Simulation summary

* AgZnPO4 (I-4), -0.8% biaxial strain in the (001) plane: DFT (r2SCAN) static permittivity 6.6
* KHO (Cmc2₁): DFT (PBEsol) static permittivity 8.4
* ScGa₂AlN₄ (Amm2): DFT (PBEsol) static permittivity 11.0
* KRbLaYTe₃S (Pm): DFT (PBEsol) static permittivity 12.9
* PbCO2Cl (C2/m): DFT (PBEsol) static permittivity 30.8
* C (Fd-3m), +3% biaxial strain in the (110) plane, other dimensions held: DFT (r2SCAN) static permittivity 5.9; vs expt.: unstrained C (Fd-3m): static permittivity 5.7 (roughly)
* Al2SnSe (I-42d): DFT (PBEsol) (remark: doubtful) static permittivity 16.6
* Sc₂BiSb₅S₁₂ (P1): DFT (r2SCAN) static permittivity 28.2
* MgCd₄S₂Se₃ (R3m): DFT (r2SCAN) (remark: doubtful) static permittivity 9.0
* SrCO3 (R3m): DFT (PBEsol) static permittivity 8.5; vs expt.: SrCO3 (Pnma): static permittivity 8.85 (powder, 298 K, dielectric measurement at 200 kHz)
* ScCa2BiO6 (R3), +2.25% shear strain between [0001] and [11-20]: DFT (PBEsol) static permittivity 17.3
* MgAl₄As₄Se (R3m): DFT (r2SCAN) static permittivity 9.7
* CaInICl₂ (Cmc2₁): DFT (PBEsol) static permittivity 14.6
* Rb₄SeTe (R-3m), -3.6% biaxial strain in the (11-20) plane, other dimensions held: DFT (r2SCAN) static permittivity 5.2
* Mg₂C (Fm-3m), +2.25% biaxial strain in the (110) plane: DFT (LDA) static permittivity 17.5
* Li₂InGaSe₄ (I-4): DFT (r2SCAN) static permittivity 8.2
* RbHS (R3m), at 3 GPa: r2SCAN+D3(BJ) static permittivity 5.5
* alpha-Mg₂C₃, +6.75% shear strain between [001] and [010]: DFT (PBEsol) static permittivity 10.8
* MgBe2Se3 (Cc): DFT (PBEsol) static permittivity 8.2
* Mg₂ZnCd₂S₅ (Imm2): DFT (PBEsol) static permittivity 8.3
* Ba3As2P4N8O6 (P-1), +1.2% uniaxial strain along [001]: DFT (r2SCAN) static permittivity 11.3
* KLi₂SbS₄ (I-42m), +4.5% shear strain between [110] and [001]: DFT (r2SCAN) static permittivity 7.4
* SrZnC2O6 (R-3): DFT (PBEsol) static permittivity 12.0
* MgCdSi₂P₄ (I-4): DFT (PBEsol) static permittivity 12.3
* CdMg2S3 (Cc): DFT (r2SCAN) static permittivity 7.0
* AgAlGeSeS₃ (P1): DFT (PBEsol) static permittivity 9.7
* RbNa₂H₃ (Immm): DFT (PBEsol) static permittivity 9.3
* GaAl₄P₂As₃ (I-4m2), +1.5% uniaxial strain along [110], other dimensions held: DFT (PBEsol) static permittivity 11.8
* CsRb₄AgO₂Te (P4/mmm): DFT (r2SCAN) static permittivity 7.7
* BaCdOSe (P6₃mc), +1.5% biaxial strain in the (0001) plane: DFT (PBEsol) static permittivity 12.3
* spinel ZnGa₂O₄ (Fd-3m), -0.5% uniaxial strain along [111]: r2SCAN+D3(BJ)-ATM static permittivity 10.3; vs expt.: unstrained ZnGa2O4 (Fd-3m): static permittivity 10.5 (microwave Hakki-Coleman resonator)
* SrCaOTe (P63mc): DFT (PBEsol) static permittivity 11.4